Calculated properties

YMnO3 (P63cm) / PBE (remark: in its own antiferromagnetic order) / magnetic moment 0.00 μB/atom [measured: YMnO3 (hexagonal, P63cm): saturation moment per atom = 0.04 μB (in a saturating field, average per Mn over oxygen-deficient strained film on Al2O3 with coexisting ferromagnetic and antiferromagnetic regions, SQUID magnetometry)]
spinel nickel chromite (#227) / r²SCAN0 / lattice constant a 8.290 Å [measured: a = 8.32 Å (H1_1 (spinel type), diffraction)]
erbium disilicide (#191) / MS2 / formation energy -0.37 eV/atom
CeWO4Cl (#7) / HSEsol (remark: in its own antiferromagnetic order) / magnetic moment 0.00 μB/atom
nickel orthosilicate spinel / r²SCAN+rVV10 / isotropic shear modulus 108 GPa / isotropic Young's modulus 280 GPa / isotropic Poisson's ratio 0.299 / elastic constant C11 384 GPa / elastic constant C12 156 GPa / elastic constant C13 156 GPa [measured: shear modulus = 106 GPa (spinel, single crystal, 298 K), C11 = 366 GPa (single crystal, 293 K, Brillouin spectroscopy), C12 = 155 GPa (single crystal, 293 K, Brillouin spectroscopy); Ni2SiO4 (olivine, Pnma): Poisson's ratio = 0.29 (single crystal, 298 K, Hill average of single-crystal constants, Brillouin scattering)]
antifluorite sodium selenide (#225) / HSE06 / calculated least direct gap 2.95 eV
orthorhombic perovskite lanthanum scandate, on the r2SCAN structure / PBE0 / calculated least direct gap 6.61 eV [measured: band gap = 6.0 eV (onset of optical conductivity)]
xenotime terbium phosphate / revPBE (remark: the highest of several in any direction) / LO phonon at Γ 1118 cm⁻¹
Ba3Ho2P4S16 (#60) / revTPSS (remark: 4f levels left out) / calculated least direct gap 2.50 eV
ThCr2Si2-type BaPd2As2 / PBE+D3 / formation energy -0.76 eV/atom
NaMnF3 (Pnma) / rev-vdW-DF2 / volume 12.8 Å³/atom [measured: volume = 12.76 Å³/atom (diffraction)]
AlB2-type NbB2 (P6/mmm) / MS2 / volume 9.2 Å³/atom